Simulation summary

Mg3S2Se5Zn4 (R3m), neutral S self-interstitial (S_{i}), 42-atom cell, from the pure elements by PBEsol → formation energy 1.00 eV
In2NiPd9 (P4/mmm), Pd-site Fe (FePd) (site 3 of 4), 1 in 18 by r²SCAN (remark: doubtful) → spin polarisation near the Fermi level -36.11 %, net spin moment of the cell 7.508 μB
epsilon-Fe3Ge by PBEsol → lattice constant a 5.056 Å, lattice constant c 4.143 Å; vs expt.: a = 5.175, c = 4.226 Å
Ca2O3Sc(001) surface (Immm), 14.8 Å film by HSE06 → density of states within about 0.2 eV of the Fermi level 0.217 states/eV per atom
3R-LiTiS2 (R-3m) by PBEsol+DMFT → largest lasting moment of a d shell in the paramagnet 0.367 μB, largest instantaneous moment of a d shell 1.544 μB
tin ditelluride (SnTe2) (R-3m), nanosheet, 2 layers by LDA → density of states within about 0.2 eV of the Fermi level 0.635 states/eV per atom
antifluorite magnesium methanide by SCAN → calculated smallest direct gap 1.905 eV
YHOSe (P21/m), (100) surface, 5.1 Å film by PBEsol → surface energy 0.50 J/m2
Mg4SbSn (P4/mmm), neutral antisite Sb on the Sn sublattice (SbSn), 48-atom cell, from the pure elements by MS-PBEl (remark: doubtful: it includes the strain energy of another functional's geometry) → formation energy 0.24 eV
yttrium disilicide (YSi2), thin film exposing the (10-11) face, about 8 Å thick, with Ge for the outermost Si by N12 (remark: doubtful) → density of states within about 0.2 eV of the Fermi level 0.413 states/eV per atom
Ba2BiNbO6 (C2/m), Bi-site Sb (SbBi), 1 in 4 by DD-RSH-CAM+SOC → calculated widest gap near the Fermi level 3.519 eV, calculated gap between filled and empty levels 3.519 eV; vs expt.: Ba2BiNbO6 (double perovskite, R-3): band gap 2.8 eV (film, 300 K, UV-vis-NIR absorption)
Pt3Se5Te3V (P3m1), Te-site S (S_{Te}) (site 2 of 3), 1 in 9 by PBEsol+DMFT → largest lasting moment of a d shell in the paramagnet 1.834 μB, largest instantaneous moment of a d shell 2.435 μB